DFT results

formula & space group & system & experimental value & functional & remark & result \\
\hline
Hf$_2$Zr$_2$Se$_3$S$_5$ & - & sheet & - & PET-OMAD-S (machine-learned potential) & - & E$_{form}$ -1.5 eV/atom \\
monoclinic Al$_5$In$_3$Ga$_2$As$_{10}$ & Pm & - & - & LDA & - & excess enthalpy over a mechanical mixture of Cm In$_4$GaAs$_5$ and Cm Al$_4$GaAs$_5$ 5.222 meV atom⁻¹ \\
(11-20)-oriented trigonal Pb$_3$S$_2$Se surface & P-3m1 & 4.2 Å film & - & LAK & doubtful: it includes the strain energy of another functional's geometry & surface energy σ 0.2 J/m² \\
orthorhombic SnGeS$_2$ & Pmn2$_1$ & point defect $\mathrm{Cl_{S}}$ (next to 3 Sn), 1 in 16 & - & rev-vdW-DF2 & - & cell length a 3.836 angstrom; b 11.21 angstrom; unit-cell edge length c 4.209 angstrom; average bond length at the dopant site (3 nearest neighbors) 2.898 angstrom; atomic volume change ΔΩ/Ω$_0$ -0.603 % \\
(100)-oriented tetragonal PtHgPb$_4$ surface & I422 & 7.6 Å film & - & PET-OMat-S (machine-learned potential) & - & surface energy σ 0.3 J/m² \\
Si & - & point defect $\mathrm{P_{Si}}$, 1 in 32 & - & PBEsol & - & energy of substitution 0.1 eV \\
rhombohedral Mo$_2$As$_2$O & R-3m & - & - & PBEsol & - & atomic volume 20 Å³/atom \\
GeSiO4 & P21212 & (010) surface, 7.0 Å film & - & PBEsol & - & electron affinity (EA) 4.5 eV \\
monoclinic MnFeAlGaF$_{10}$ & Cm & - & - & PBE & - & volumetric mass density 3.634 g/cc; mean nearest-neighbour (NN) spacing 1.876 angstrom; cell length a 9.958 angstrom; b 3.713 angstrom; unit-cell edge length c 9.987 angstrom; conventional unit-cell parameter β 100.4 ° \\
(100)-oriented epsilon-Ti$_2$N surface & P4$_2$/mnm & 12.4 Å film & - & PBE & - & surface energy σ 2.8 J/m² \\
(11-20)-oriented trigonal AlBNP surface & P3m1 & 7.9 Å film & - & PBE & - & surface energy σ 1.2 J/m² \\
(111)-oriented cuprite Cu$_2$O surface & - & 10.0 Å film & ionisation energy 5.78 eV ((111) face, 90 K, 6 eV laser photoemission) & PBE & - & valence band maximum below the vacuum level 4.8 eV \\
tetragonal Ga$_3$PAs$_2$ & I-4m2 & - & - & r2SCAN+D3(BJ) & - & calculated minimum direct band gap 1.466 eV \\
SnSi3CGe3 & Cm & (010) surface, 5.8 Å film & - & SevenNet-0 (machine-learned potential) & - & surface energy σ 0.6 J/m² \\
trigonal Ge$_5$Si & P3m1 & point defect $\mathrm{Ga_{Ge}}$ (site 7 of 10), 2.5% Ga & - & r²SCAN & - & cell length a 3.963 angstrom; unit-cell edge length c 19.65 angstrom; average bond length at the dopant site (4 nearest neighbors) 2.421 angstrom; atomic volume change ΔΩ/Ω$_0$ -0.066 % \\
corundum-type In2O3 & R-3c & (0001) surface, 9.7 Å film & - & PBEsol & - & mean nearest-neighbour (NN) spacing 2.080 angstrom; z$_{max}$ − z$_{min}$ of the slab's atomic positions 7.352 angstrom; shortest nearest-neighbor distance 1.991 angstrom \\
(11-20)-oriented trigonal In$_2$PSb surface & P3m1 & 8.7 Å film & - & PW91 & - & electron affinity (EA) 3.7 eV \\
monoclinic GeSn$_5$N$_8$ & Pm & - & - & GLLB-SC & doubtful & m$_h$* (harmonic average over directions) 2.435 m_0 \\
cubic CsSbO$_3$ & Pm-3m & - & - & PBEsol & - & atomic volume 14 Å³/atom \\
PtNiSi2 & Pmn21 & (100) surface, 10.6 Å film & - & PBE & - & work function 4.9 eV \\
chalcopyrite AgGaTe$_2$ & - & - & formation enthalpy -140.2 kJ/mol & PET-MAD-S 1.6+D3(BJ) (machine-learned potential) & - & E$_{form}$ -0.3 eV/atom \\
BiSbTe3 & R3m & sheet, 1 layer & - & r2SCAN+D3(BJ) & doubtful & valence band maximum below the vacuum level 5.3 eV \\
LiFeAs & - & (100) film, about 8 Å thick & - & PBE & - & density of states within about 0.2 eV of the Fermi energy 0.634 states/eV per atom; spin polarisation near the Fermi level -25.50 %; maximum site-projected spin moment 2.127 Bohr magnetons \\
(11-20)-oriented rhombohedral Sc$_2$Ni$_2$SnTe surface & R3m & 8.6 Å film & - & LDA & doubtful: it includes the strain energy of another functional's geometry & surface energy σ 1.6 J/m² \\
monoclinic Na$_6$I$_5$Cl & C2/m & - & - & PBEsol & - & atomic volume 31 Å³/atom \\
(110)-oriented orthorhombic NiCuZn$_2$ surface & Pmmm & 4.2 Å film & - & r²SCAN & doubtful & density of states within about 0.2 eV of the Fermi energy 0.542 states/eV per atom \\
monoclinic Hf$_3$SSe$_3$Te$_2$ & Cm & sheet, 2 layers & - & r2SCAN+D3(BJ) & - & mean nearest-neighbour (NN) spacing 2.665 angstrom; height difference Δz between the highest and lowest atoms 9.786 angstrom; mean spacing of neighbouring layers 6.443 angstrom \\
monoclinic Mo$_2$S$_3$Te & Cm & sheet, 1 layer & - & r2SCAN+D3(BJ) & doubtful & m$_h$* (harmonic average over directions) 1.239 m_0 \\
(11-20)-oriented rhombohedral TlBiSeTe surface & R3m & 6.5 Å film & - & PBE0@PBE & - & electron affinity (EA) 3.7 eV \\
monoclinic Ga$_2$Al$_2$NAsP$_2$ & Cm & - & - & GFN1-xTB (tight binding) & - & excess enthalpy over a mechanical mixture of Cm Ga$_2$Al$_2$NP$_3$ and Cm Ga$_2$Al$_2$NAs$_3$ -24.79 meV atom⁻¹ \\
(100)-oriented orthorhombic GaAl$_2$As$_3$ surface & Imm2 & 10.2 Å film & - & LDA & - & valence band maximum below the vacuum level 5.3 eV \\
rock-salt TaC & - & neutral point defect $\mathrm{V_{C}}$, 32-atom cell, Ta-rich & - & PBE & doubtful: it includes the strain energy of another functional's geometry & formation energy -0.8 eV \\